Computed values

full-Heusler MnCo₂Ge, (001) biaxial strain, ε = +1.6% by HSE06 => density of electronic states g(E) within roughly 0.2 eV on either side of the Fermi level 0.430 states/eV per atom, near-EF spin polarization -22.45 %, highest spin moment of any atom 3.626 Bohr magnetons [observed: unstrained MnCo2Ge (Fm-3m): ordered moment 3.25 μB (for Mn, XMCD)]
La₃GeN₂ (No. 139) by WC => density of electronic states g(E) within roughly 0.2 eV on either side of the Fermi level 0.677 states/eV per atom
Tl₂CrF₆ (No. 164) by r2SCAN (remark: doubtful: the run may have ended in a false, metastable or unconverged electronic or spin state) => density of electronic states g(E) within roughly 0.2 eV on either side of the Fermi level 0.519 states/eV per atom, elastic constant C11 33.83 GPa, elastic constant C12 56.78 GPa, elastic constant C13 24.81 GPa, elastic constant C33 43.97 GPa, elastic constant C44 0.69 GPa
Y6CoBiSb (P-6) by OFR2 (remark: doubtful: the average over energy may be far from the value at the Fermi level itself, and can even change the other way) => density of electronic states g(E) within roughly 0.2 eV on either side of the Fermi level 1.298 states/eV per atom
K₂BaIrO₅ (No. 71), at 6 GPa by r2SCAN-L => density of electronic states g(E) within roughly 0.2 eV on either side of the Fermi level 0.664 states/eV per atom
Ti₃Mo₅ (No. 123), (110) biaxial strain, ε = +1.2% by PBEsol => density of electronic states g(E) within roughly 0.2 eV on either side of the Fermi level 1.036 states/eV per atom, strain energy 3.559 meV/atom, mean in-plane normal stress in the tension-positive convention 2.989 GPa
Ba₂UCuS₆ (No. 225) by r2SCAN => density of electronic states g(E) within roughly 0.2 eV on either side of the Fermi level 0.808 states/eV per atom
TaPt₂S₃Se₃ (No. 8) by HSE06 => density of electronic states g(E) within roughly 0.2 eV on either side of the Fermi level 0.306 states/eV per atom
Nb2VAu2 (I4/mmm) by HSE06 => density of electronic states g(E) within roughly 0.2 eV on either side of the Fermi level 0.589 states/eV per atom
MgHf₅ (No. 189), in the unit cell of MgAg₅ by PBEsol => density of electronic states g(E) within roughly 0.2 eV on either side of the Fermi level 0.761 states/eV per atom
Hf₂IrGa₃ (No. 166) by r2SCAN+SOC => density of electronic states g(E) within roughly 0.2 eV on either side of the Fermi level 0.458 states/eV per atom
Ir₃Si₂ (No. 164), (0001) biaxial strain, ε = +2% by LDA => density of electronic states g(E) within roughly 0.2 eV on either side of the Fermi level 0.204 states/eV per atom, strain energy 12.40 meV/atom, mean in-plane normal stress in the tension-positive convention 7.312 GPa
TaNbW6 (P4/mmm) by r2SCAN (remark: doubtful: the k-mesh, or the interpolation on it, may be too coarse) => density of electronic states g(E) within roughly 0.2 eV on either side of the Fermi level 0.367 states/eV per atom
CoPtGeSi (No. 26), under +5.4% shear between [001] and [100] by mBEEF => density of electronic states g(E) within roughly 0.2 eV on either side of the Fermi level 0.200 states/eV per atom
TiMoRuIr₅ (No. 25) by PBEsol => density of electronic states g(E) within roughly 0.2 eV on either side of the Fermi level 0.545 states/eV per atom
TaPt6Sn (P4/mmm), on the lattice of TaPt6Ga by r2SCAN => density of electronic states g(E) within roughly 0.2 eV on either side of the Fermi level 0.464 states/eV per atom, polycrystalline shear modulus in the Voigt-Reuss-Hill approximation 97.01 GPa, E_VRH 262.9 GPa, elastic constant C11 423.2 GPa, elastic constant C12 237.9 GPa, elastic constant C13 249.4 GPa
TiCo₂Al (No. 225), in the unit cell of TiPt₂Al by LDA => density of electronic states g(E) within roughly 0.2 eV on either side of the Fermi level 0.525 states/eV per atom, mean Fermi speed 2.911 10⁵ m/s, near-EF spin polarization 69.71 %, highest spin moment of any atom 0.657 Bohr magnetons
RuPtRhAl (No. 216) by WC (remark: doubtful: the average over energy may be far from the value at the Fermi level itself, and can even change the other way) => density of electronic states g(E) within roughly 0.2 eV on either side of the Fermi level 1.438 states/eV per atom
GaMnRh₂ (No. 123) by PBEsol => density of electronic states g(E) within roughly 0.2 eV on either side of the Fermi level 0.507 states/eV per atom, near-EF spin polarization 64.70 %, highest spin moment of any atom 3.447 Bohr magnetons, E_MAE (easy axis > 0) 0.050 meV/atom, uniaxial magnetocrystalline anisotropy constant Ku (positive for easy axis) 0.596 MJ/m³, local orbital moment on the most magnetic species 0.030 Bohr magnetons
GeSiC (P-3m1), -3.6% biaxial strain in the (0001) plane by r2SCAN+rVV10 => density of electronic states g(E) within roughly 0.2 eV on either side of the Fermi level 0.155 states/eV per atom, strain energy 45.90 meV/atom, mean in-plane normal stress in the tension-positive convention -14.65 GPa
TiPbSe (No. 129), in the unit cell of TiGeSe by PBEsol => density of electronic states g(E) within roughly 0.2 eV on either side of the Fermi level 0.435 states/eV per atom
ZrAgGa (No. 194) by HSE06 => density of electronic states g(E) within roughly 0.2 eV on either side of the Fermi level 0.644 states/eV per atom, polycrystalline shear modulus in the Voigt-Reuss-Hill approximation 51.77 GPa, E_VRH 134.8 GPa, elastic constant C11 213.0 GPa, elastic constant C12 70.36 GPa, elastic constant C13 90.17 GPa
inverse Heusler Fe₂CoGe, +2% [001] uniaxial strain, lateral dimensions fixed by PBEsol => density of electronic states g(E) within roughly 0.2 eV on either side of the Fermi level 0.562 states/eV per atom, mean Fermi speed 3.421 10⁵ m/s, highest spin moment of any atom 2.691 Bohr magnetons, strain energy 3.870 meV/atom, uniaxial normal stress (compression negative) 5.115 GPa
Sr₄Au₃Sb (No. 139) by LDA => density of electronic states g(E) within roughly 0.2 eV on either side of the Fermi level 0.539 states/eV per atom
CrPt₄Cu₃ (No. 139) by BEEF-vdW => density of electronic states g(E) within roughly 0.2 eV on either side of the Fermi level 0.614 states/eV per atom, near-EF spin polarization 22.88 %, highest spin moment of any atom 2.527 Bohr magnetons
W₂Ru (No. 63) by BLYP => density of electronic states g(E) within roughly 0.2 eV on either side of the Fermi level 0.833 states/eV per atom
Pt2PdTeSe5 (Cm) by PBEsol+SOC (remark: doubtful) => density of electronic states g(E) within roughly 0.2 eV on either side of the Fermi level 0.315 states/eV per atom
Sb2RuFeO6 (Cm) by PBEsol => density of electronic states g(E) within roughly 0.2 eV on either side of the Fermi level 0.661 states/eV per atom, near-EF spin polarization -35.10 %, highest spin moment of any atom 3.669 Bohr magnetons
face-centered cubic nickel, biaxially strained by +1.5% in the (110) plane, cell otherwise fixed by PBEsol => density of electronic states g(E) within roughly 0.2 eV on either side of the Fermi level 1.734 states/eV per atom, mean Fermi speed 2.731 10⁵ m/s, near-EF spin polarization -80.40 %, highest spin moment of any atom 0.630 Bohr magnetons, E_MAE (easy axis > 0) 0.017 meV/atom, uniaxial magnetocrystalline anisotropy constant Ku (positive for easy axis) 0.253 MJ/m³ [observed: unstrained Ni (Fm-3m): magnetic anisotropy constant -0.0048 MJ/m³ (293 K, K1); unstrained Ni (fcc, Fm-3m): ordered moment 0.6 μB (for Ni, 0 K, neutron diffraction)]
Sn₂PSe₂ (No. 166), under uniaxial strain of +0.8% in the [11-20] direction by r2SCAN+D3(BJ) => density of electronic states g(E) within roughly 0.2 eV on either side of the Fermi level 0.219 states/eV per atom, strain energy 0.522 meV/atom, uniaxial normal stress (compression negative) 0.794 GPa
V₃CP (No. 63), biaxially strained by +1% in the (001) plane, cell otherwise fixed by EV93 => density of electronic states g(E) within roughly 0.2 eV on either side of the Fermi level 0.755 states/eV per atom
PdPt₂Al (No. 123) by PBEsol+SOC => density of electronic states g(E) within roughly 0.2 eV on either side of the Fermi level 0.717 states/eV per atom